{"compound": "Cd3ZnS3Se", "space_group": "P3m1", "method": "LDA+SOC", "theoretical minimum direct band gap [eV]": 0.427}
{"compound": "In2TeS", "space_group": "Pmn21", "method": "GGA-PBEsol", "bulk elastic modulus [GPa]": 29}
{"compound": "RbBiSeTe", "space_group": "R3m", "method": "GGA-PBEsol", "bulk elastic modulus [GPa]": 31}
{"compound": "YCd2PO6", "space_group": "R-3", "method": "GGA-PBEsol", "polycrystalline transverse sound velocity [km/s]": 3.510, "Θ_D (elastic) [K]": 523.6}
{"compound": "TiNbZn2", "space_group": "P4/mmm", "system": "-2% uniaxial strain along [100]", "method": "OFR2", "volume [Å³ per atom]": 15.1}
{"compound": "Rh2Co4AlGa5", "space_group": "I4/mmm", "method": "optB86b-vdW", "remark": "doubtful: it includes the strain energy of another functional's geometry", "formation enthalpy [eV per atom]": -0.47}
{"compound": "Cs2Ag2ZrS3Se", "space_group": "P1", "method": "optB88-vdW", "electron band mass [m0]": 0.36}
{"compound": "HfS2", "space_group": "R-3m", "system": "at 1 GPa", "method": "optB88-vdW", "volume [Å³ per atom]": 22.1}
{"compound": "AuSnSb", "space_group": "F-43m", "method": "GGA-PBEsol", "remark": "doubtful", "DOS within ~0.2 eV of E_F [states/eV per atom]": 0.345}
{"compound": "ScTiN", "space_group": "P-6m2", "method": "DFT-LDA", "formation enthalpy [eV per atom]": -1.44}
{"compound": "Cd8S6SeTe", "space_group": "R3m", "system": "+1% uniaxial strain along [0001]", "method": "GGA-PBEsol", "ΔE vs. the undeformed cell [meV atom⁻¹]": 0.533, "uniaxial stress (tension positive) [GPa]": 0.652}
{"compound": "Mg2STe", "space_group": "I-42d", "method": "r²SCAN", "bulk elastic modulus [GPa]": 48}
{"compound": "LiH4WNS4", "space_group": "I-4", "method": "r2SCAN+rVV10", "theoretical band gap [eV]": 2.10}
{"compound": "Ca2SiGeO6", "space_group": "Fm-3m", "method": "r²SCAN", "highest Gamma-point phonon wavenumber of the calculated cell [1/cm]": 918.6}
{"compound": "RbBC", "space_group": "P6_3/mmc", "method": "GGA-PBEsol", "remark": "without LO-TO splitting", "highest Γ-point phonon frequency [1/cm]": 795}
{"compound": "ZrGaZn2", "space_group": "I4/mmm", "method": "GGA-PBEsol", "DOS within ~0.2 eV of E_F [states/eV per atom]": 0.538, "Fermi-surface average of v_F [10⁵ m/s]": 5.598, "modulus of rigidity (Hill average) [GPa]": 40.21, "isotropic Young's modulus in the Voigt–Reuss–Hill (VRH) scheme [GPa]": 106.7, "elastic constant C11 [GPa]": 171.7, "elastic constant C12 [GPa]": 89.14}
{"compound": "MgNiPtZn", "space_group": "F-43m", "system": "on the lattice of MgIrPtZn", "method": "PBEsol+SOC", "magnetic moment [Bohr magnetons per atom]": 0.00}
{"compound": "RbH", "space_group": "P63/mmc", "method": "r2SCAN+D4", "volume [Å³ per atom]": 25.9, "experiment": "RbH (Fm-3m): volume = 27.50 Å³/atom (diffraction)"}
{"compound": "CaFe2O4-type SrIn2O4", "system": "-1.2% uniaxial strain along [001]", "method": "r²SCAN", "volume [Å³ per atom]": 13.2, "experiment": "unstrained SrIn2O4 (Pnma): volume = 13.10 Å³/atom (diffraction)"}
{"compound": "rhombohedral WS2", "system": "+2.4% uniaxial strain along [1-100]", "method": "PET-OMAD-S+D3(BJ) (machine-learned potential)", "volume [Å³ per atom]": 16.7, "experiment": "unstrained WS2 (R3m): volume = 17.74 Å³/atom (diffraction)"}
{"compound": "K3H2F", "space_group": "Immm", "system": "at 4.5 GPa", "method": "GGA-PBEsol", "theoretical minimum direct band gap [eV]": 3.947}
{"compound": "NbRu2Al", "space_group": "Fm-3m", "method": "GGA-PBEsol", "a [Å]": 6.125, "crystallographic density D_x [g/cm^3]": 9.308, "avg. NN distance r_NN [Å]": 2.652, "experiment": "a = 6.135 Å (diffraction)"}
{"compound": "CaF2-type NiSi2", "system": "+4.5% shear strain between [110] and [001]", "method": "r²SCAN", "remark": "without LO-TO splitting", "highest Γ-point phonon frequency [1/cm]": 351}
{"compound": "Au2AgGa", "space_group": "R-3m", "method": "HSE", "theoretical band gap [eV]": 0.00}
{"compound": "CdZn2S2Se", "space_group": "Imm2", "method": "optB88-vdW", "formation enthalpy [eV per atom]": -0.83}
{"compound": "Sr4Mg2SbAs3", "space_group": "Cm", "method": "r²SCAN", "formation enthalpy [eV per atom]": -1.24}
{"compound": "YScAg2", "space_group": "Fm-3m", "method": "GGA-PBEsol", "bulk elastic modulus [GPa]": 83}
{"compound": "Cs4Na2PAs", "space_group": "P-6m2", "method": "HSEsol", "theoretical minimum direct band gap [eV]": 0.897}
{"compound": "Ge2SSeTe2", "space_group": "P3m1", "method": "rVV10", "DOS within ~0.2 eV of E_F [states/eV per atom]": 0.702}
{"compound": "NaSnSb", "space_group": "R3m", "method": "DFT-LDA", "volume [Å³ per atom]": 29.9}
{"compound": "Mg6TiO8", "space_group": "Fm-3m", "system": "+0.75% uniaxial strain along [001]", "method": "HSE06+BSE", "exciton binding energy (lowest direct state) [eV]": 1.867, "energy of the first bright exciton [eV]": 3.852, "refractive index at 589 nm including excitonic effects": 1.900}
{"compound": "Al2Ga2PAs2Sb", "space_group": "P1", "method": "GGA-PBEsol", "volume [Å³ per atom]": 23.5}